DFT results

Co2 Si2 U1 (space group Fmmm, #69), biaxially strained by +1% in the (001) plane; DFT (PBEsol); d_max from Si to its first coordination shell: 2.349 Å; strain perpendicular to the (001) plane: -1.297 %
Au2 La1 Zn2 (space group I4/mmm, #139); GAM; density of electronic states g(E) within roughly 0.2 eV on either side of the Fermi level: 0.713 states/eV per atom
Ga1 Pt1 Zr1 (space group P-62m, #189), with the lattice vectors of ZrFeGa; r2SCAN meta-GGA; mean nearest-neighbor separation: 2.589 Å; avg. 1NN shell distance (Pt site): 2.624 Å
Hf4Se5S3 (space group Pm); PET-MAD-S 1.6+D3(BJ) (machine-learned potential); ΔHf: -1.68 eV/atom
Fe3Sn (space group P63/mmc), +1% uniaxial strain along [1-100]; PBEsol+SOC; density of electronic states g(E) within roughly 0.2 eV on either side of the Fermi level: 0.662 states/eV per atom; highest spin moment of any atom: 2.222 μB; magnitude of the largest atomic orbital magnetic moment: 0.059 μB; vs measured: unstrained Fe3Sn (P63/mmc): ordered moment = 2.2 μB (for Fe, saturation magnetisation)
Cu1 P2 Sc1 Se6 (space group P-31c, #163); r2SCAN meta-GGA (remark: doubtful: it includes the strain energy of another functional's geometry); ΔHf: -0.60 eV/atom
Cu1 Ni1 O2 (space group Pmmm, #47), +1% axial strain along [010] at fixed cross-section; r2SCAN meta-GGA; density of electronic states g(E) within roughly 0.4 eV on either side of the Fermi level: 0.499 states/eV per atom; E_strained − E_unstrained: 0.808 meV atom⁻¹; uniaxial stress (+ tensile, − compressive): 2.553 GPa
Cu2 Rb2 S1 Te1 (space group Amm2, #38), under uniaxial strain of +3% in the [010] direction; HSE06 hybrid DFT; unit-cell parameter a: 5.172 Å; b: 5.473 Å; lattice constant c: 15.31 Å; D_calc: 3.507 g cm⁻³; mean nearest-neighbor separation: 2.648 Å; minimum distance from Te to its nearest neighbors: 2.454 Å